DFT results

* NiSiY (P4/nmm): r²SCAN cell volume per atom 17.7 Å³/atom
* LaP2Ru2 (I4/mmm): r²SCAN cell volume per atom 17.8 Å³/atom
* CsRh2Si2 (I4/mmm): PBE cell volume per atom 24.7 Å³/atom
* NbPtS2 (P-6m2): PBE cell volume per atom 17.6 Å³/atom
* ordered Cs0.25K0.75Se (C2): r2SCAN+rVV10 cell volume per atom 35.6 Å³/atom
* KTeF5 (Pbcm): r²SCAN cell volume per atom 17.3 Å³/atom [observed: volume = 17.39 Å³/atom (diffraction)]
* N2Te3Y4 (C2/m): r²SCAN cell volume per atom 26.4 Å³/atom
* α-NbPd3: r²SCAN cell volume per atom 15.3 Å³/atom [observed: volume = 14.90 Å³/atom (diffraction)]